First-principles data

TiWAl4 (space group I-4m2), Nb substituting for Ti, 1 in 4 by DFT (PBE) → lattice constant a 3.940 Å, lattice constant c 24.12 Å, mean distance from the doped site to its 12 nearest neighbours 2.847 Å, change in volume per atom 0.372 %
Al2RuNb (space group I-4m2) by DFT (PBEsol) → lattice constant a 3.946 Å, lattice constant c 7.674 Å
GaInSe2 (space group P6_3mc) by PBE+D3(BJ) → lattice constant a 3.893 Å, lattice constant c 16.41 Å, density 5.282 g/cm³, mean distance to the nearest neighbour 2.571 Å, mean spacing of the layers 8.204 Å
Sn2Zr2S7Se (space group P3m1), In atom occupying a Sn lattice site (site 2 of 2), 1/6 substitution by r2SCAN+D3(BJ) → lattice constant a 3.679 Å, lattice constant c 23.81 Å, mean distance from the doped site to its 6 nearest neighbours 2.619 Å, change in volume per atom -0.213 %
SnCdAs2 (space group R-3m), Al atom occupying a Sn lattice site, 1/7 substitution by DFT (PBEsol) → lattice constant a 3.951 Å, lattice constant c 19.52 Å, mean distance from the doped site to its 6 nearest neighbours 2.636 Å, change in volume per atom -1.563 %
FeMnCa2Si2 (space group P-4m2), Ni atom occupying a Fe lattice site, 1/4 substitution by DFT (PBEsol) → lattice constant a 3.892 Å, lattice constant c 7.401 Å, mean distance from the doped site to its 4 nearest neighbours 2.345 Å, change in volume per atom -0.286 %
Sn2TiZr (space group Pmn2_1) by r2SCAN meta-GGA → lattice constant a 4.236 Å, lattice constant b 7.266 Å, lattice constant c 5.617 Å
ScY (space group P-6m2), with -2.4% equibiaxial strain applied parallel to (0001) by DFT (PBEsol) → lattice constant a 3.363 Å, lattice constant c 5.402 Å
α-KHF2 (space group I4/mcm), O atom occupying a F lattice site, 1/16 substitution by r2SCAN meta-GGA → lattice constant a 5.615 Å, lattice constant c 6.782 Å, mean distance from the doped site to its nearest neighbour 1.058 Å, change in volume per atom 0.806 %
SnZnNa2O4 (space group C2/m) by DFT (PBE) → lattice constant a 11.06 Å, lattice constant b 3.183 Å, lattice constant c 5.506 Å, density 5.114 g/cm³, mean distance to the nearest neighbour 2.193 Å, mean distance from Sn to its 6 nearest neighbours 2.127 Å
ScHO2 (space group Cmc21), N substituting for O (3-fold site), 25% N by r2SCAN+D3(BJ) → lattice constant a 3.321 Å, lattice constant b 13.50 Å, lattice constant c 4.030 Å, mean distance from the doped site to its nearest neighbour 1.027 Å, change in volume per atom 7.777 %
GaMg6Sb (space group Pmm2), Sn atom occupying a Sb lattice site, 1/4 substitution by r2SCAN meta-GGA → lattice constant a 5.045 Å, lattice constant b 6.185 Å, lattice constant c 5.520 Å, mean distance from the doped site to its 12 nearest neighbours 3.133 Å, change in volume per atom -0.230 %
NbMn3Li2O8 (space group C2/m), Ge atom occupying a Mn lattice site (site 2 of 2), 1/6 substitution by DFT (PBE) → lattice constant a 10.12 Å, lattice constant b 6.117 Å, lattice constant c 6.164 Å, mean distance from the doped site to its 6 nearest neighbours 1.968 Å, change in volume per atom 0.603 %
Ge3Sn (space group P-3m1) by DFT (PBEsol) → lattice constant a 4.169 Å, lattice constant c 13.66 Å
SrCu2Sb2 (space group P4/nmm) by r2SCAN meta-GGA → lattice constant a 4.566 Å, lattice constant c 10.77 Å, density 6.777 g/cm³, mean distance to the nearest neighbour 2.784 Å, shortest distance between two atoms 2.567 Å; vs measured: a = 4.516, c = 10.901 Å (CaBe2Ge2-type tetragonal, 300 K, powder XRD)
Mg6As2BiSb (space group Fmm2) by DFT (PBE) → lattice constant a 8.845 Å, lattice constant b 9.362 Å, lattice constant c 13.24 Å
MnFePBr (space group Pmm2) by rVV10 → lattice constant a 3.352 Å, lattice constant b 3.795 Å, lattice constant c 5.849 Å, density 4.947 g/cm³, mean distance to the nearest neighbour 2.339 Å, mean spacing of the layers 5.849 Å
NiCo3Si8 (space group Fmmm) by DFT (PBE) → lattice constant a 7.585 Å, lattice constant b 7.604 Å, lattice constant c 10.73 Å
AlInO3 (space group R3m) by r2SCAN meta-GGA → lattice constant a 3.243 Å, lattice constant c 17.94 Å, density 5.787 g/cm³, mean distance to the nearest neighbour 1.936 Å, shortest distance between two atoms 1.872 Å
Ti3ZrSi8 (space group Amm2), Sb atom occupying a Si lattice site (next to 4 Si and 4 Ti), 1/24 substitution by r2SCAN meta-GGA → lattice constant a 7.229 Å, lattice constant b 3.596 Å, lattice constant c 14.01 Å, mean distance from the doped site to its 8 nearest neighbours 2.716 Å, change in volume per atom 2.088 %
NbTiO4 (space group Cmmm) by DFT (PBEsol) → lattice constant a 6.623 Å, lattice constant b 6.760 Å, lattice constant c 2.954 Å, density 5.142 g/cm³, mean distance to the nearest neighbour 1.982 Å, shortest distance between two atoms 1.968 Å
MoW2O9 (space group Cmmm) by DFT (PBE) → lattice constant a 7.460 Å, lattice constant b 12.89 Å, lattice constant c 3.829 Å, density 5.480 g/cm³, mean distance to the nearest neighbour 1.915 Å, mean distance from W to its 6 nearest neighbours 1.918 Å
Ga2SbAs (space group P3m1) by DFT (PBE) → lattice constant a 4.239 Å, lattice constant c 20.73 Å
Mg2GeSiO6 (space group R3), Ga substituting for Ge, 1 in 4 by DFT (PBE) → lattice constant a 4.918 Å, lattice constant c 13.76 Å, mean distance from the doped site to its 6 nearest neighbours 2.003 Å, change in volume per atom 0.582 %
zinc-blende CdSe (space group F-43m) by DFT (PBEsol) → lattice constant a 6.090 Å, density 5.627 g/cm³, mean distance to the nearest neighbour 2.637 Å, mean distance from Se to its 4 nearest neighbours 2.637 Å; vs measured: a = 6.05 Å (sphalerite, 298 K), density 5.66 g/cm³ (zinc blende)
GaAlSb2 (space group Pmc21) by DFT (PBE) → lattice constant a 4.397 Å, lattice constant b 7.579 Å, lattice constant c 7.226 Å, density 4.692 g/cm³, mean distance to the nearest neighbour 2.689 Å, shortest distance between two atoms 2.686 Å
Sn3ZrSe8 (space group P-3m1), S atom occupying a Se lattice site (next to 3 Sn), 1/24 substitution by PBE+D3(BJ) → lattice constant a 7.618 Å, lattice constant c 6.002 Å, mean distance from the doped site to its 3 nearest neighbours 2.593 Å, change in volume per atom -0.427 %
Mo3InTe3 (space group P63/m) by DFT (PBE) → lattice constant a 9.637 Å, lattice constant c 4.604 Å; vs measured: a = 9.342 Å
BiSrBa (space group Imm2) by DFT (PBE) → lattice constant a 5.257 Å, lattice constant b 5.291 Å, lattice constant c 18.69 Å, density 5.544 g/cm³, mean distance to the nearest neighbour 3.537 Å, shortest distance between two atoms 3.493 Å
2H-WTe2, In atom occupying a W lattice site, 1/8 substitution by rev-vdW-DF2 → lattice constant a 3.550 Å, lattice constant c 14.57 Å, mean distance from the doped site to its 6 nearest neighbours 2.964 Å, change in volume per atom 4.102 %
InLiSe2 (space group R3m) by DFT (PBE) → lattice constant a 4.230 Å, lattice constant c 20.93 Å, density 4.297 g/cm³, mean distance to the nearest neighbour 2.551 Å, mean distance from In to its 4 nearest neighbours 2.664 Å; vs measured: InLiSe2 (orthorhombic, Pna21): density 4.47 g/cm³
alpha-AlNaO2 (space group R-3m), Cd atom occupying an Al lattice site, 1 in every 7, with +1.2% equibiaxial strain parallel to (0001) in the ordered crystal's frame by DFT (PBE) → lattice constant a 2.935 Å, lattice constant c 16.29 Å, mean distance from the doped site to its 6 nearest neighbours 2.189 Å, change in volume per atom 1.327 %